Calculated properties

According to PET-OMat-S (machine-learned potential), IrNiGeSi [Pmn21] has a V/N of 14.3 Å³ per atom.

At the GAM level, wurtzite AlAs [P63mc] (at 3 GPa) shows a V/N of 22.9 Å³ per atom. In the lab, AlAs (F-43m) at ambient pressure shows a volume of 22.67 Å³/atom (diffraction).

According to PET-OMAD-S+D3(BJ) (machine-learned potential), MgZnS2 [#160] has a V/N of 20.2 Å³ per atom.

At the PET-MAD-S 1.6 (machine-learned potential) level, AuPt3 [#47] shows a V/N of 15.9 Å³ per atom.